Computed values

Formula & Space group & Case & Functional & Remark & Result & measured \\
\hline
B$_{2}$GaIn$_{2}$N$_{5}$ & No. 8 & - & r²SCAN+D3(BJ) & doubtful: it includes the strain energy of another functional's geometry & energy of formation -0.35 eV/atom & - \\
FeHfIrTl & No. 216 & - & HISS & doubtful & calculated smallest direct gap 0.885 eV & - \\
BiFTe & No. 156 & -0.8% uniaxial strain along [11-20] & LDA & doubtful: it relaxed to a cell whose proportions differ from the given one's by over 8% & lowest optical phonon at the zone centre (negative if imaginary) 106.1 cm⁻¹ & - \\
AuSbSr & No. 187 & -0.8% uniaxial strain along [11-20] & HSE06 & - & volume 28.3 Å³/atom & unstrained AuSbSr (P63/mmc): volume 27.40 Å³/atom (diffraction) \\
Mg3BeS2Se2 & R3m & - & LDA & - & elastic constant C13 41.64 GPa; elastic constant C33 121.9 GPa; elastic constant C44 11.82 GPa; Poisson's ratio (Hill average) 0.372; longitudinal speed of sound in a polycrystal 5.271 km/s; transverse speed of sound in a polycrystal 2.378 km/s & - \\
Ge$_{8}$Pb$_{3}$Sn & No. 25 & - & PBEsol & - & volume 28.0 Å³/atom & - \\
CoPTa$_{4}$ & No. 97 & - & PET-OMat-S (machine-learned potential) & - & lowest optical phonon at the zone centre (negative if imaginary) 67.18 cm⁻¹ & - \\
B2 AlCo & No. 221 & +2.4% shear strain between [110] and [001] & HISS & - & calculated band gap 0.00 eV & unstrained AlCo (Pm-3m): band gap 0 eV (metallic, no gap) \\
BY & No. 63 & - & PBEsol & - & lattice constant a 3.521 Å; lattice constant b 12.73 Å; lattice constant c 3.172 Å; density 4.658 g/cm³; mean distance to the nearest neighbour 2.140 Å & - \\
Ce$_{3}$OY & No. 221 & at 0.5 GPa & HSE06 & - & density of states within about 0.2 eV of the Fermi level 0.848 states/eV per atom & - \\
AsMgPPb & No. 24 & - & PET-MAD-S 1.6 (machine-learned potential) & - & volume 27.9 Å³/atom & - \\
CoPtZnZr & No. 119 & - & MS-B86bl & - & density of states within about 0.2 eV of the Fermi level 0.318 states/eV per atom; mean Fermi velocity 5.006 10⁵ m/s; spin polarisation near the Fermi level 73.84 %; largest spin moment on one atom 1.376 μB & - \\